Calculated properties

| Formula | Space group | Case | Theory | Remark | Result | observed |
|---|---|---|---|---|---|---|
| ordered GaTe<sub>0.25</sub>Se<sub>0.25</sub>S<sub>0.5</sub> | P3m1 | - | GW (G0W0 from PBE) | - | calculated minimum direct band gap 1.258 eV | - |
| dicalcium stannate | P2<sub>1</sub>/c | - | r²SCAN | - | cell volume per atom 15 Å^3/atom | Ca2SnO4 (Pbam): volume 13.02 Å³/atom (diffraction) |
| nickelous bromide | - | sheet | SevenNet-0 (machine-learned potential) | - | minimum optical phonon frequency ω<sub>min</sub> at the Γ point (imaginary modes negative) 82.47 cm-1 | - |
| ω-titanium | - | +2% biaxial strain in the (10-10) plane | GGA-PBE | - | unit-cell edge length c 2.888 Å; density ρ 4.515 g/cm³; mean NN distance 2.698 Å; minimum first-shell distance around Ti 2.603 Å; maximum first-shell bond length around titanium 3.039 Å; lattice strain Δd/d<sub>0</sub> of the (10-10) planes -1.310 % | unstrained Ti (α, hexagonal close-packed, P63/mmc): density 4.51 g/cm³ (298 K); unstrained Ti (ω, hP2, P6/mmm): a = 4.625, c = 2.813 Å (metastable, decompressed) |
| NbTaO<sub>5</sub> | Pm | - | GGA-PBE | - | minimum first-shell distance around Nb 1.875 Å; maximum first-shell bond length around niobium 2.283 Å | - |
| Cu<sub>3</sub>Gd<sub>2</sub>KS<sub>5</sub> | Cmcm | - | PBE+U | - | formation energy -1.4 eV/atom | - |
| Pt<sub>4</sub>RuMoSi<sub>6</sub> | Pm | - | GGA-PBEsol | - | calculated bandgap 0.0 eV | - |
| ZrSi<sub>5</sub>C<sub>3</sub>Ge<sub>3</sub> | P3m1 | - | GGA-PBEsol | - | density ρ 4.580 g/cm³; mean NN distance 2.154 Å; length of lattice vector a 3.057 Å; unit-cell edge length c 21.76 Å; mean distance between the zirconium site and the 10 closest atoms 2.972 Å | - |
| Sn<sub>2</sub>ZrBa<sub>3</sub>O<sub>9</sub> | P4/mmm | +2.4% biaxial strain in the (001) plane, other dimensions held | GGA-PBEsol | - | m<sub>h</sub>* (harmonic average over directions) 1.380 m₀ | - |
| Na<sub>4</sub>TeO<sub>5</sub> | P-1 | - | MACE-MPA-0 (machine-learned potential) | - | cell volume per atom 13 Å^3/atom | volume 11.88 Å³/atom (diffraction) |
| bcc elemental tantalum | - | at 10 GPa | GGA-PBEsol | - | calculated bandgap 0.0 eV | Ta (Im-3m) at ambient pressure: band gap 0 eV (a metal, no gap) |
| CrK<sub>7</sub>Sb<sub>4</sub> | Pmn2<sub>1</sub> | - | GGA-PBE | - | calculated lowest unoccupied minus highest occupied band energy on the Brillouin-zone sampling grid (can exceed the band gap, 0 if smaller than 0.1 eV) 0.00 eV | - |
| ordered Hf<sub>0.4</sub>Zr<sub>0.6</sub>S<sub>2</sub> | - | sheet | RPBE | - | calculated minimum direct band gap 1.276 eV | - |
| SrPbHfZrO6 | R3m | - | WC | - | calculated bandgap 3.5 eV | - |
| α-lithium aluminium oxide | - | +1% uniaxial strain along [0001], other dimensions held | GGA-PBE | - | calculated bandgap 6.4 eV | - |
| vanadium(IV) sulfide | P-3m1 | - | PBE+D3(BJ) | - | length of lattice vector a 3.147 Å; unit-cell edge length c 5.613 Å; density ρ 3.969 g/cm³; mean NN distance 2.338 Å | a = 3.29, c = 5.66 Å (octahedral, metal-rich sample) |
| ZnMg<sub>2</sub>O<sub>3</sub> | P-6m2 | - | mBJ | - | electron effective mass m* 0.44 m₀ | - |
| Ga3Al3NAs5 | Pmm2 | - | DFT-LDA | - | calculated minimum direct band gap 0.447 eV | - |
| ordered PdGe<sub>0.5</sub>Si<sub>0.5</sub> | P2<sub>1</sub> | - | rev-vdW-DF2 | - | density of states N(E) averaged over approximately E<sub>F</sub> ± 0.2 eV 0.289 states/eV per atom | - |
| AlSr<sub>2</sub>SbO<sub>6</sub> | Fm-3m | +0.75% uniaxial strain along [110] | PBE+D4 | - | calculated bandgap 1.4 eV | - |
| ordered W<sub>0.5</sub>Mo<sub>0.5</sub>N | P3m1 | +2% biaxial strain in the (0001) plane, other dimensions held | SevenNet-0 (machine-learned potential) | - | ΔE vs. the undeformed cell 18.89 meV/atom; mean in-plane stress (negative in compression) 13.89 GPa | - |
| InY<sub>3</sub>N<sub>4</sub> | R-3m | - | r²SCAN | without LO-TO splitting | highest Γ-point phonon frequency 582 cm-1 | - |
| Sc<sub>2</sub>PBr | P4/mmm | at 4 GPa | GGA-PBEsol | - | length of lattice vector a 4.642 Å; unit-cell edge length c 3.212 Å; density ρ 4.818 g/cm³; mean NN distance 2.822 Å; minimum first-shell distance around Sc 2.822 Å; maximum first-shell bond length around scandium 2.822 Å | - |
| AlGaInSb<sub>3</sub> | P3m1 | - | GGA-PBEsol | without LO-TO splitting | highest Γ-point phonon frequency 312 cm-1 | - |